First-principles data

[PBE+D3(BJ)] In3GaTeSe3 (P3m1, #156), uniaxial strain ∥ [1-100]: -2.4%: theoretical band gap = 0.0 eV
[PBE] tetragonal perovskite lead(II) titanate, uniaxial strain ∥ [001]: -0.75%: static dielectric constant = 34 [observed: unstrained PbTiO3 (perovskite, P4mm): static permittivity = 200 (approximate value)]
[PBE] AlCu (P4/mmm, #123), ε_biax = -1% in the (110) plane: volume = 13 Å³ per atom [observed: unstrained AlCu (C2/m): volume = 14.03 Å³/atom (diffraction)]
[PBEsol] GeSiO4 (I41md, #109), ε_biax = +0.5% in the (001) plane: volume = 9 Å³ per atom
[mBJ] Hg2Zn3S4Se (Imm2, #44), shear strain of +1.5% between the [100] and [010] directions: theoretical band gap = 1.7 eV
[PBE+U] EuFe3Al9 (C2/m): largest atomic spin magnetic moment = 6.680 Bohr magnetons
[RPBE] MgZn2O3 (Cmc21), +3% shear strain between [010] and [100]: mh* (harmonic average over directions) = 0.851 m_e, energy relative to the unstrained structure = 1.504 meV per atom, stress in shear = 1.218 GPa
[MACE-MPA-0 (machine-learned potential)] D022 VNi3 (I4/mmm): volume = 11 Å³ per atom [observed: volume = 11.31 Å³/atom (diffraction)]
[LDA] ZrTi3O8 (Cmmm): longest O bond length in the first coordination shell = 2.060 Å
[LDA] MgZnCu (Imma, #74), uniaxial strain ∥ [100]: +2.4%: longest Mg bond length in the first coordination shell = 3.048 Å
[PBEsol] Zn3SSe2 (I-4m2, #119): volume = 21 Å³ per atom
[rev-vdW-DF2] In4C2Ge (R3m, #160): cell parameter a = 3.578 Å, c = 39.44 Å, ρ = 6.334 g cm⁻³, mean NN distance = 2.438 Å